Calculated properties

formula	space group	system	theory	result	expt.
CuAu-ordered CuInS2	P-4m2	-	BEEF-vdW	mean atomic volume 22.3 Å³ per atom	CuInS2 (I-42d): volume = 21.22 Å³/atom (diffraction)
trigonal Sr2BaTe3	P-3m1, #164	-	r²SCAN	B0 33 GPa	-
orthorhombic In2AuAg	Amm2, #38	-	PET-OMat-S (machine-learned potential)	ΔHf -0.13 eV/atom	-
CuSn5	Cmmm	-	PET-OMat-S (machine-learned potential)	Voigt–Reuss–Hill shear modulus 7.64 GPa; Hill-averaged Young's modulus 21.83 GPa; Voigt-Reuss-Hill Poisson ratio ν_VRH 0.429; speed of sound (longitudinal, polycrystalline) 2.906 km/s; transverse sound velocity vt of the polycrystalline aggregate 1.027 km/s; ΘD (elastic) 118.7 K	-
tetragonal Zn6Pd4ScZr	I4mm, #107	-	vdW-DF-C09	DOS within ~0.4 eV of EF 0.546 states/eV per atom	-
D019 Co3W	P63/mmc, #194	-1.5% biaxial strain in the (10-10) plane	r2SCAN+rVV10	DOS within ~0.2 eV of EF 0.565 states/eV per atom; spin polarisation near the Fermi level 16.10 %; maximum spin magnetic moment on a single atom 0.772 μB	-
orthorhombic Ni4La4As2SbP	Imm2, #44	-	vdW-DF2	DOS within ~0.4 eV of EF 0.521 states/eV per atom	-
tetragonal Al3Ga2Zr	P-4m2, #115	-	SevenNet-0 (machine-learned potential)	lowest zone-center optical phonon frequency (negative if imaginary) 69.49 1/cm	-
Y3Ga	P4/mmm	-	PET-OMat-S (machine-learned potential)	mean atomic volume 28.1 Å³ per atom	-
orthorhombic AlNiCoTi	Pmmm, #47	-	r²SCAN	theoretical E_gap 0.00 eV	-
Cd2Zn5S7	R3m	-	Stillinger-Weber (force field)	lowest zone-center optical phonon frequency (negative if imaginary) 36.24 1/cm	-
tetragonal Zr2SiGeO8	I-4m2, #119	-1% biaxial strain in the (110) plane	QSGW	theoretical E_gap 8.15 eV	-
trigonal TeAsBr	P3m1, #156	-	rev-vdW-DF2	lowest zone-center optical phonon frequency (negative if imaginary) 78.42 1/cm; average lattice thermal conductivity at 300 K 3.514 W m-1 K-1; κL perpendicular to c at 300 K 4.718 W m-1 K-1; c-axis component of the lattice thermal conductivity tensor at 300 K 1.104 W m-1 K-1; isotropic average of the lattice thermal conductivity tensor at 300 K in the absence of isotopic disorder 3.549 W m-1 K-1	-
monoclinic Cd3ZnSSe2Te	Cm, #8	+1% uniaxial strain along [010]	GLLB-SC	theoretical minimum direct band gap 1.200 eV	-
monoclinic RuMgO4Cl	C2/m, #12	-	r²SCAN	magnetization M 0.14 μ_B/atom	-
rhombohedral Zn4CdO5	R3m, #160	-	MACE-MPA-0 (machine-learned potential)	lowest zone-center optical phonon frequency (negative if imaginary) 41.94 1/cm	-